Calculated properties

AlGaPSb [R3m], neutral Ga-on-Al antisite defect, relative to the pure elements, supercell of 28 atoms / LDA / formation energy: 0.38 eV
GeSb2Se2Te2 [R3m] / HSE06 / calculated smallest direct gap: 0.379 eV
W3VS4Se4 [P-6m2] / PBE+D3(BJ) / electronic density of states near the Fermi level (within about 0.4 eV): 0.218 states/eV per atom / spin polarisation near the Fermi level: -24.08 % / maximum spin magnetic moment on a single atom: 0.639 μ_B
Cd6ZnS7 [R3], neutral Cd vacancy (site 2 of 2), 28-atom cell, from the pure elements / PBEsol / formation energy: 4.01 eV
rock-salt BaSe (110), film thickness 13.9 Å / r2SCAN / surface energy per unit area: 0.67 J m⁻²
ordered In0.5Al0.5As (10-10) [P-3m1], film thickness 10.0 Å / PBEsol+D3(BJ) / electron work function: 5.11 eV
ordered InTe0.5Se0.5 [R3m], 2D sheet, 1-layer / r2SCAN+D3(BJ) (remark: doubtful) / IP: 5.58 eV
Al2NP [R3m], neutral vacant P site, 28-atom supercell, +0.75% in-plane biaxial strain, (0001)-oriented in the ordered crystal's frame, pure-element reservoirs / MACE-MPA-0 (machine-learned potential) / formation energy: 1.99 eV
AlB3P4 [P-43m] / r2SCAN / enthalpy of mixing ΔH_mix from the F-43m end members BP and AlP: 272.2 meV/atom
Mn3Zn2O8 [P6_3mc] / PBE / maximum spin magnetic moment on a single atom: 2.703 μ_B
Nb (110) [Im-3m], film thickness 11.5 Å / optB86b-vdW / electron work function: 4.72 eV; vs experimental value: work function = 4.63 eV ((110) face)
Al2Co [P-3m1] / PET-OMat-S (machine-learned potential) / enthalpy of formation: -0.02 eV/atom
Cd3S2Se [P3m1], neutral vacant Cd site (next to 3 S and 1 Se), 24 atoms per supercell / PBEsol (remark: doubtful: the moment doesn't fit the electron count, so bands are partly filled on this k-mesh) / calculated max. energy gap near EF: 0.924 eV / calculated occupied-unoccupied gap: 0.000 eV
ordered Hf0.5Zr0.5N (110) [P4/mmm], film thickness 9.1 Å / PBE / surface energy per unit area: 1.45 J m⁻²
Ni2LuB2C (100) [I4/mmm], film thickness 5.1 Å / PBEsol / surface energy per unit area: 2.59 J m⁻²
Cd3Zn3Mg2O8 [Pm] / WC / effective mass of electrons: 0.14 m_0
fcc Ca [Fm-3m] / PBEsol / lattice parameter a: 5.439 Å / ρ: 1.654 g/cm³ / ⟨dNN⟩: 3.846 Å / shortest interatomic distance: 3.846 Å; vs experimental value: a = 5.56 Å (fcc, X-ray diffraction), density = 1.54 g/cm³ (fcc, 293 K, macroscopic)
LaRu2As2 [I4/mmm], (100) surface, 4.2 Å film / PBEsol / electron work function: 3.81 eV
AlInAsSb (11-20) [R3m], film thickness 5.9 Å / MACE-MPA-0 (machine-learned potential) / surface energy per unit area: 0.38 J m⁻²
alpha-WO3 (100) [P4/ncc], film thickness 5.3 Å / PBEsol / electron affinity: 5.66 eV; vs experimental value: WO3 (P21/c): electron affinity = 6.4 eV
NiFe3P2 (100) [Pmn2_1], film thickness 5.3 Å / PBEsol / electronic density of states near the Fermi level (within about 0.2 eV): 0.952 states/eV per atom / spin polarisation near the Fermi level: -31.24 % / maximum spin magnetic moment on a single atom: 2.144 μ_B
VNbO5 [Cm] / LDA / calculated smallest direct gap: 1.940 eV
Ge3C [P3m1], neutral vacant Ge site (site 6 of 6), 32 atoms per supercell / AM05 / electronic density of states near the Fermi level (within about 0.4 eV): 0.175 states/eV per atom
YV6Sn6 [P6/mmm] / PET-OMAD-S (machine-learned potential) / enthalpy of formation: -0.29 eV/atom